cubic niobium-tin | AM05 | bulk modulus B: 179 GPa; vs lab value: bulk modulus 160 GPa (300 K)
PtAs2 in Pa-3 | optB88-vdW | bulk modulus B: 133 GPa; vs lab value: bulk modulus 224 GPa (cubic pyrite, powder, synchrotron X-ray diffraction in diamond anvil cell)
B2 TiCo in Pm-3m | B3LYP | bulk modulus B: 144 GPa; vs lab value: bulk modulus 154 GPa
CsCl-type TmZn | PBE | bulk modulus B: 66 GPa; vs lab value: bulk modulus 70.7 GPa (300 K)
Pd in Fm-3m | vdW-DF-cx | bulk modulus B: 196 GPa; vs lab value: bulk modulus 195 GPa (corrected for zero-point effects)
V2AlC MAX phase in P63/mmc | vdW-DF-cx | bulk modulus B: 181 GPa; vs lab value: bulk modulus 201 GPa (powder, synchrotron X-ray diffraction in diamond-anvil cell)
Ni3V2O8 in Cmce | r2SCANh | bulk modulus B: 148 GPa; vs lab value: bulk modulus 143 GPa (powder, high-pressure X-ray diffraction to 7.6 GPa)
rutile FeF2 in P42/mnm | r2SCAN+D3 (remark: D3 may have made this false) | bulk modulus B: 114 GPa; vs lab value: bulk modulus 103.7 GPa (298 K, from measured elastic constants)